Calculated properties

| Crystal | Symmetry | System | Theory | Remark | Result | measured |
|---|---|---|---|---|---|---|
| HgF2 | Pnma | - | optB88-vdW | - | atomic volume 13.5 Å³ per atom | HgF2 (Fm-3m): volume = 14.17 Å³/atom (diffraction) |
| Ti2N | R-3m | on the lattice of Mo2N | HISS | without LO-TO splitting | highest optical phonon frequency at Γ 687 cm-1 | - |
| HgCd4SeTe4 | I-4m2 | - | vdW-DF | - | atomic volume 36.2 Å³ per atom | - |
| Cd4CaSrSe6 | C2 | - | PBEsol | - | atomic volume 24.0 Å³ per atom | - |
| Ga4InP2Sb3 | R3m | at 2 GPa | r²SCAN | - | lattice parameter along the a axis 4.169 Å; c lattice constant 51.10 Å; ρ_calc 5.317 g/cc; average nearest-neighbor distance ⟨d_NN⟩ 2.474 Å; minimum first-shell distance around In 2.547 Å; longest In bond length in the first coordination shell 2.802 Å | - |
| NiTe2 | Pnnm | - | PET-OMat-S (machine-learned potential) | without LO-TO splitting | highest optical phonon frequency at Γ 192 cm-1 | - |
| Ni2PtSc3 | P4/mmm | - | HSE06 | - | enthalpy of formation -0.80 eV atom⁻¹ | - |
| Zn6HfSc2 | P6/mmm | - | r²SCAN | - | atomic volume 16.8 Å³ per atom | - |
| BaNaAuF6 | C2 | - | r2SCAN+D3(BJ) | - | atomic volume 16.8 Å³ per atom | - |
| MgPd5 | Cmmm | at 3 GPa | MS2 | - | DOS near E_F (about ±0.2 eV) 0.946 states/eV per atom | - |
| SnHf2S5Te | P1 | - | HSE06+D3(BJ) | - | calculated band gap 0.99 eV | - |
| Zn2AgCuTi8 | I4/mmm | - | HSE06 | - | enthalpy of formation -0.11 eV atom⁻¹ | - |
| MgCdZn2S4 | Cm | +2.4% biaxial strain in the (001) plane, other dimensions held | PBEsol | - | lowest zone-centre optic mode frequency (negative when imaginary) 60.01 cm-1; average high-frequency dielectric constant 5.639; static refractive index n(0) averaged over directions 2.375 | - |
| ZnLuPO | R-3m | -2.4% uniaxial strain along [1-100] | r²SCAN | - | c lattice constant 30.00 Å; ρ_calc 7.668 g/cc; average nearest-neighbor distance ⟨d_NN⟩ 2.265 Å; minimum first-shell distance around P 2.325 Å; longest P bond length in the first coordination shell 2.550 Å; average transverse strain 0.659 % | - |
| Sn2GePb5 | Cmm2 | +1% biaxial strain in the (001) plane | HSE03 | - | DOS near E_F (about ±0.2 eV) 0.164 states/eV per atom; strain-induced change in total energy 1.058 meV/atom; average in-plane stress (tensile positive) 0.460 GPa | - |
| Pt10RhIr | C2/m | +3% biaxial strain in the (001) plane | HSE12 | - | atomic volume 15.0 Å³ per atom | - |
| Sn3Ca2 | Immm | - | MACE-MPA-0 (machine-learned potential) | without LO-TO splitting | highest optical phonon frequency at Γ 155 cm-1 | - |
| CdAgNaGeSe4 | I-4 | - | PBEsol | without LO-TO splitting | highest optical phonon frequency at Γ 270 cm-1 | - |
| Lu3YSb2Te2 | Cm | - | PET-OMAD-S (machine-learned potential) | doubtful: the reference from which the result counts may be unsound | energy of mixing ΔE_mix (reference states: Y2SbTe and Lu2SbTe, both in space group R-3m) 14.91 meV/atom | - |
| SnTe | P6_3/mmc | - | PBEsol | - | DOS near E_F (about ±0.4 eV) 0.240 states/eV per atom; highest Γ-point phonon frequency of the simulation cell 134.1 cm-1 | - |
| In3GaTe2SeS | Cm | +4.5% shear strain between [001] and [010] | rVV10 | doubtful: the gap is so narrow that the bands may be crossed or inverted | calculated minimum direct band gap 0.052 eV | - |
| Cd5ZnNi4Pd2 | I4/mmm | - | PBEsol | - | DOS near E_F (about ±0.4 eV) 0.416 states/eV per atom | - |
| CdP2 | P6_3/mmc | - | BEEF-vdW | - | DOS near E_F (about ±0.2 eV) 0.161 states/eV per atom | - |
| RbAg2CuS2 | I4/mmm | - | optB88-vdW | without LO-TO splitting | highest optical phonon frequency at Γ 409 cm-1 | - |
| CuLu3Sb2Te2 | P-4m2 | - | r²SCAN | - | enthalpy of formation -0.74 eV atom⁻¹ | - |
| FrCsAt2 | P4/mmm | -1.6% biaxial strain in the (001) plane | PBEsol | without LO-TO splitting | highest optical phonon frequency at Γ 58 cm-1 | - |
| Cr5Ta3 | P4/mmm | - | HSE06 | - | enthalpy of formation 0.60 eV atom⁻¹ | - |
| B20-type MnGe | - | - | PET-OMat-S (machine-learned potential) | - | atomic volume 13.7 Å³ per atom | - |
| rock-salt PbTe | Fm-3m | +1.5% uniaxial strain along [110] | PBEsol | - | atomic volume 33.6 Å³ per atom | unstrained PbTe (Fm-3m): volume = 33.60 Å³/atom (diffraction) |
| LuRhH6 | R-3m | - | SG4 | - | hole eff. mass (directional harmonic avg.) 0.200 m₀; Voigt–Reuss–Hill shear modulus 51.87 GPa; VRH Young's modulus 130.8 GPa; second-order elastic constant C11 184.0 GPa; second-order elastic constant C12 50.38 GPa | - |
| Sn3Ir2Sc3 | P-62m | - | r²SCAN | - | lattice parameter along the a axis 7.507 Å; c lattice constant 3.243 Å; ρ_calc 9.186 g/cc; average nearest-neighbor distance ⟨d_NN⟩ 2.822 Å | - |
| CaNaRb2F6 | Fm-3m | at 6 GPa | HSE06 | doubtful: a missing or small moment may come from starting with too little spin, or none | calculated band gap 0.00 eV | - |